Benchmark for CsCrF4 (P-62m)

### Lattice constant a
| source | value | notes |
|---|---|---|
| experiment | 9.65 Å | hexagonal, 298 K, X-ray diffraction |
| experiment | 9.619 Å | powder, 298 K, X-ray Rietveld |
| DFT (PBEsol) | 9.551 Å | calculated |
| PBE+U | 9.834 Å | calculated |

### Lattice constant c
| source | value | notes |
|---|---|---|
| experiment | 3.857 Å | 293 K, diffraction |
| experiment | 3.847 Å | powder, 298 K, X-ray Rietveld |
| PBE+U | 3.966 Å | calculated |
| DFT (PBEsol) | 3.867 Å | calculated |

### Curie-Weiss temperature
| source | value | notes |
|---|---|---|
| experiment | -104 K | magnetic susceptibility |
| experiment | -145 K | polycrystal, fit above 250 K, SQUID magnetometry |
| r2SCAN+U | -77 K | calculated |
| r2SCAN+U fit to orders | -73 K | calculated |

### Volume
| source | value | notes |
|---|---|---|
| experiment | 17.28 Å³/atom | 293 K, diffraction |
| r2SCAN+U | 17.24 Å³/atom | calculated |
| DFT (PBEsol) | 16.97 Å³/atom | calculated |
| PET-OMat-S (machine-learned potential) | 18.45 Å³/atom | calculated |
| r2SCAN+rVV10 | 16.7 Å³/atom | calculated |
| PBE+U | 18.45 Å³/atom | calculated |
| r2SCAN meta-GGA | 17.2 Å³/atom | calculated |
| r2SCAN+U+rVV10 | 16.76 Å³/atom | calculated |
| DFT (PBE) | 18.16 Å³/atom | calculated |